Calculated properties

BeCd3Te3Se (space group R3m); r²SCAN-L; atomic volume: 30.3 Å3/atom
cubic ScNi$_{4}$Au (space group F-43m); SCAN+rVV10; atomic volume: 12.6 Å3/atom
monoclinic ordered CuAl$_{0.5}$In$_{0.25}$Ga$_{0.25}$O$_{2}$ (space group C2/m); r²SCAN; atomic volume: 11.1 Å3/atom
orthorhombic TiWGe$_{4}$ (space group F222); MACE-MPA-0 (machine-learned potential); atomic volume: 15.7 Å3/atom
hexagonal Zr$_{6}$RuSe$_{2}$ (space group P-62m); AM05; atomic volume: 19.2 Å3/atom
monoclinic TaNb$_{2}$W$_{8}$ (space group C2/m); r²SCAN+rVV10; atomic volume: 16.2 Å3/atom
orthorhombic ordered Ta$_{1.5}$Nb$_{2.5}$W$_{3}$ (space group Amm2); GGA-PBEsol (remark: doubtful: it relaxed to a cell whose proportions differ from the given one's by over 8%); atomic volume: 16.6 Å3/atom
monoclinic W$_{3}$Se$_{3}$S$_{2}$Te (space group Cm); GFN1-xTB (tight binding) (remark: doubtful: it relaxed to a cell whose proportions differ from the given one's by over 8%); atomic volume: 18.0 Å3/atom
monoclinic Cu$_{8}$Pt$_{3}$ (space group C2/m); EAM (force field); atomic volume: 11.9 Å3/atom
orthorhombic Sc$_{3}$FeRu$_{2}$Si$_{3}$ (space group Amm2); LDA; atomic volume: 14.4 Å3/atom
monoclinic Rb$_{2}$MoO$_{2}$S$_{2}$ (space group C2/c); GGA-PBEsol; atomic volume: 25.2 Å3/atom
orthorhombic HfZr$_{2}$Ni$_{4}$Ge$_{2}$Si$_{2}$ (space group Immm); r²SCAN+rVV10; atomic volume: 14.3 Å3/atom
CoPd2Ni (space group R3m); PET-OMat-S (machine-learned potential); atomic volume: 13.3 Å3/atom
RbLiH2BrCl3 (space group P1); GGA-PBEsol; atomic volume: 23.4 Å3/atom
hexagonal GdAgGe (space group P-62m); GGA-PBEsol; atomic volume: 20.3 Å3/atom; vs measured: volume 20.92 Å³/atom (diffraction)
tetragonal RhPt (space group P4/nmm); PET-MAD-S 1.6 (machine-learned potential); atomic volume: 14.6 Å3/atom
orthorhombic YCoSn (space group Pnma); GGA-PBEsol; atomic volume: 19.5 Å3/atom
monoclinic Pt$_{5}$P$_{2}$ (space group C2/c); r²SCAN; atomic volume: 15.5 Å3/atom
CaCoSi (space group P4/nmm); PET-OMat-S (machine-learned potential); atomic volume: 19.7 Å3/atom
tetragonal ScNi$_{2}$Ge$_{2}$ (space group I4/mmm); r²SCAN; atomic volume: 14.9 Å3/atom
rhombohedral Fr$_{3}$K$_{2}$AgP$_{2}$ (space group R-3m); GGA-PBEsol; atomic volume: 35.0 Å3/atom
Ca2Ni4AlGa3 (space group C222); GGA-PBEsol; atomic volume: 16.2 Å3/atom
hexagonal Hf$_{3}$Co$_{2}$Au$_{3}$ (space group P-62m); PET-OMat-S (machine-learned potential); atomic volume: 17.0 Å3/atom
trigonal InGa$_{4}$AlN$_{6}$ (space group P3); r²SCAN; atomic volume: 11.9 Å3/atom